Calculated properties

| compound | space group | system | functional | result | measured |
|---|---|---|---|---|---|
| Ni2SbTe2 | P63/mmc, no. 194 | - | rev-vdW-DF2 | lattice constant a 3.920 Å; lattice constant c 15.68 Å; density 7.872 g/cm³; mean distance to the nearest neighbour 2.583 Å; mean spacing of the layers 7.838 Å | a = 3.903, c = 15.634 Å (diffraction) |
| PbSn2SSe2 | P-3m1, no. 164 | - | GGA-PBEsol | lattice constant a 4.182 Å; lattice constant c 10.26 Å; density 6.785 g/cm³; mean distance to the nearest neighbour 2.935 Å; shortest distance between two atoms 2.885 Å | - |
| Hf2ZrSnO8 | Pmmm | Nb substituting for Hf (site 1 of 2), 1 in 4 | r²SCAN | lattice constant a 3.221 Å; lattice constant b 6.780 Å; lattice constant c 6.834 Å; mean distance from the doped site to its 6 nearest neighbours 2.071 Å; change in volume per atom -0.306 % | - |
| Ga5Al2PAs6 | Cm, no. 8 | tellurium substituting for arsenic (site 5 of 6), 1 of 18 replaced | GGA-PBEsol | lattice constant a 6.949 Å; lattice constant b 4.035 Å; lattice constant c 22.94 Å; mean distance from the doped site to its 4 nearest neighbours 2.681 Å; change in volume per atom 2.237 % | - |
| half-Heusler yttrium platinum bismuthide | - | nickel substituting for platinum, 1 of 8 replaced | r²SCAN | lattice constant a 6.679 Å; mean distance from the doped site to its 8 nearest neighbours 2.844 Å; change in volume per atom -1.192 % | - |
| Ga3AlO6 | Cm, no. 8 | - | GGA-PBEsol | lattice constant a 12.20 Å; lattice constant b 3.025 Å; lattice constant c 5.768 Å; density 5.333 g/cm³; mean distance to the nearest neighbour 1.836 Å; β of the conventional cell 103.6 ° | - |
| Ge5Si7 | P3m1, no. 156 | phosphorus substituting for silicon (site 6 of 7), 1 of 21 replaced | GGA-PBE | lattice constant a 3.944 Å; lattice constant c 19.24 Å; mean distance from the doped site to its 4 nearest neighbours 2.400 Å; change in volume per atom -0.239 % | - |
| BaSnP2O8 | C2/m, no. 12 | - | r²SCAN | lattice constant a 8.216 Å; lattice constant b 5.261 Å; lattice constant c 7.913 Å | a = 8.214, b = 5.246, c = 7.894 Å (single crystal, single-crystal X-ray diffraction, on the paper's own axes) |
| cubic BaSnO3 | Pm-3m | Sr substituting for Ba, 1 in 8 | GGA-PBEsol | lattice constant a 4.126 Å; mean distance from the doped site to its 12 nearest neighbours 2.883 Å; change in volume per atom -0.640 % | - |
| BiSbSTe2 | R3m | - | PBE+D3(BJ) | lattice constant a 4.212 Å; lattice constant c 28.71 Å; density 6.979 g/cm³; mean distance to the nearest neighbour 2.943 Å; mean spacing of the layers 9.571 Å | - |
| D0a NbNi3 | - | - | GGA-PBEsol | lattice constant a 4.195 Å; lattice constant b 5.047 Å; lattice constant c 4.496 Å | a = 4.26, b = 5.116, c = 4.565 Å (diffraction, on the paper's own axes) |
| delafossite LuAgO2 | R-3m | - | GGA-PBEsol | lattice constant a 3.398 Å; lattice constant c 18.50 Å | a = 3.409, c = 18.588 Å (powder XRD) |
| orthorhombic TaNi3 | - | titanium substituting for tantalum, 1 of 8 replaced | GGA-PBE | lattice constant a 4.233 Å; lattice constant b 5.114 Å; lattice constant c 4.551 Å; mean distance from the doped site to its 12 nearest neighbours 2.592 Å; change in volume per atom -0.505 % | - |
| Fe3Ni2 | P4/mmm, no. 123 | - | GGA-PBEsol | lattice constant a 2.441 Å; lattice constant c 18.11 Å | - |
| GeSb2Se4 | R3m, no. 160 | - | rev-vdW-DF2 | lattice constant a 4.017 Å; lattice constant c 38.94 Å; density 5.786 g/cm³; mean distance to the nearest neighbour 2.785 Å; mean spacing of the layers 12.98 Å | - |
| SnPtS4 | C2/m, no. 12 | - | PBE+D3(BJ) | lattice constant a 12.45 Å; lattice constant b 3.616 Å; lattice constant c 6.257 Å; density 6.000 g/cm³; mean distance to the nearest neighbour 2.429 Å; β of the conventional cell 119.7 ° | - |
| AuAg9In2 | Cmmm, no. 65 | - | r²SCAN | lattice constant a 5.828 Å; lattice constant b 17.69 Å; lattice constant c 4.201 Å; density 10.72 g/cm³; mean distance to the nearest neighbour 2.904 Å; mean distance from In to its 12 nearest neighbours 2.953 Å | - |
| HfTe2 | P-3m1 | As substituting for Te, under -2% of biaxial strain in the (0001) plane, 1 in 18 | PBE+D3(BJ) | lattice constant a 3.811 Å; lattice constant c 6.596 Å; mean distance from the doped site to its 3 nearest neighbours 2.630 Å; change in volume per atom -0.728 % | - |
| GeSi5 | P3m1, no. 156 | - | GGA-PBE | lattice constant a 3.904 Å; lattice constant c 19.11 Å | - |
| HfC (hafnium monocarbide) | I4/mmm, no. 139 | phosphorus substituting for carbon, +1% equibiaxial strain parallel to (001), P doping level 25% | GGA-PBEsol | lattice constant a 3.289 Å; lattice constant c 4.781 Å; mean distance from the doped site to its 6 nearest neighbours 2.390 Å; change in volume per atom 4.076 % | - |
| AgCrSe2 (silver chromium diselenide) | R3m, no. 160 | cobalt substituting for silver, +1% biaxial strain in the (0001) plane, 1/7 doping | GGA-PBE | lattice constant a 3.792 Å; lattice constant c 20.59 Å; mean distance from the doped site to its 5 nearest neighbours 2.537 Å; change in volume per atom -1.517 % | - |
| MnFePdSi | - | (110) film, about 8 Å thick | GGA-PBEsol | lattice constant a 4.108 Å; lattice constant b 5.809 Å; mean distance to the nearest neighbour 2.427 Å; height between the outermost atoms 6.451 Å | - |
| MgZn5O6 | P3m1, no. 156 | chlorine substituting for oxygen (site 1 of 6), 1 of 24 replaced | GGA-PBE | lattice constant a 3.307 Å; lattice constant c 16.16 Å; mean distance from the doped site to its 4 nearest neighbours 2.379 Å; change in volume per atom 3.201 % | - |
| SnGeSi4 | Cm, no. 8 | phosphorus substituting for silicon (site 3 of 8), 1 of 24 replaced | r²SCAN | lattice constant a 11.06 Å; lattice constant b 4.019 Å; lattice constant c 13.20 Å; mean distance from the doped site to its 4 nearest neighbours 2.421 Å; change in volume per atom -0.237 % | - |
| HfZr2Ti2N5 | Cm | - | r²SCAN | lattice constant a 10.45 Å; lattice constant b 3.153 Å; lattice constant c 7.713 Å | - |
| TiNbInC | P-6m2 | B substituting for C, 1 in 8 | GGA-PBE | lattice constant a 3.156 Å; lattice constant c 14.47 Å; mean distance from the doped site to its 6 nearest neighbours 2.204 Å; change in volume per atom 0.778 % | - |
| SnSb2Se2Te2 | - | two-dimensional (2D) nanosheet | GGA-PBE | lattice constant a 4.220 Å; mean distance to the nearest neighbour 2.927 Å; height between the outermost atoms 11.30 Å; mean distance from Sn to its 3 nearest neighbours 2.802 Å | - |
| Na2Ag2SeTe | P4mm, no. 99 | - | LDA | lattice constant a 4.278 Å; lattice constant c 7.196 Å; density 5.905 g/cm³; mean distance to the nearest neighbour 2.841 Å; mean distance from Te to its 9 nearest neighbours 2.980 Å | - |
| Sc2PCl3 | P4/mmm, no. 123 | hafnium substituting for scandium, 1 of 8 replaced | GGA-PBEsol | lattice constant a 5.142 Å; lattice constant c 4.957 Å; mean distance from the doped site to its 6 nearest neighbours 2.513 Å; change in volume per atom -0.152 % | - |
| K2AgBi | Cmcm, no. 63 | - | GGA-PBE | lattice constant a 10.78 Å; lattice constant b 8.473 Å; lattice constant c 6.471 Å; density 4.439 g/cm³; mean distance to the nearest neighbour 3.236 Å; mean distance from Ag to its 2 nearest neighbours 2.817 Å | - |
| InGaSSe | R3m, no. 160 | chlorine substituting for sulfur (next to 3 In), 1 of 8 replaced | r2SCAN+D3(BJ) | lattice constant a 3.801 Å; lattice constant c 48.68 Å; mean distance from the doped site to its 3 nearest neighbours 2.728 Å; change in volume per atom 0.289 % | - |
| Ti2HfCN2 | Imm2 | Zr substituting for Ti (site 2 of 2), 1 in 10 | r²SCAN | lattice constant a 3.118 Å; lattice constant b 4.391 Å; lattice constant c 9.373 Å; mean distance from the doped site to its 6 nearest neighbours 2.245 Å; change in volume per atom 1.785 % | - |